Computed values

When monoclinic Co₂Y₂Mg₃ (C2/m) ((010)-plane biaxial strain: +3%) is calculated with r²SCAN, the V/N is 21.0 Å^3/atom.

We ran PET-MAD-S 1.6 (machine-learned potential) on rhombohedral In₂Pd₄LuMg (R-3m) (+1.5% [0001] uniaxial strain) and found that its V/N is 17.7 Å^3/atom.

When trigonal Pb₃SSe₂ (P-3m1) ((0001)-plane biaxial strain: -1.5%) is calculated with LDA, the strain energy E_s is 3.305 meV atom⁻¹ and the direction-averaged in-plane stress σ_ip (positive for tension) is -1.365 GPa.

When hexagonal Ni₅Mn (P-62m) ((0001)-plane biaxial strain: -0.75%) is calculated with HSE12s, the net magnetic moment μ is 1.61 μB/atom.

When rhombohedral AgTbS₂ (R-3m) is calculated with GGA-PBEsol, the formation enthalpy is -1.29 eV atom⁻¹.

We ran GGA-PBEsol on tetragonal NiV₇ (I4/mmm) and found that its softest optical mode frequency at q = 0 (negative if unstable) is 162.1 cm^-1.

When rock-salt HfN (Fm-3m) is calculated with vdW-DF (remark: without LO-TO splitting), the highest optical phonon frequency at Γ is 464 cm^-1.

We ran GGA-PBEsol on orthorhombic In₂NaI₃ (Immm) and found that its formation enthalpy is -0.83 eV atom⁻¹.

When monoclinic In₂Ca₃As₄ (C2/m) is calculated with r²SCAN, the theoretical band gap E_g is 0.61 eV.

We ran GGA-PBEsol on tetragonal Mo₅Nb₄Ta (P4/mmm) (remark: doubtful) and found that its mean density of states in a window of roughly ±0.2 eV centred on E_F is 0.650 states/eV per atom.

When PbSiAs2 (I-42d) is calculated with mBEEF, the mean density of states in a window of roughly ±0.2 eV centred on E_F is 0.030 states/eV per atom.

Experiment gives BaTiO3 (Pm-3m) a volume of 13.14 Å³/atom (298 K, diffraction). We ran HISS on cubic perovskite barium metatitanate and found that its V/N is 12.4 Å^3/atom.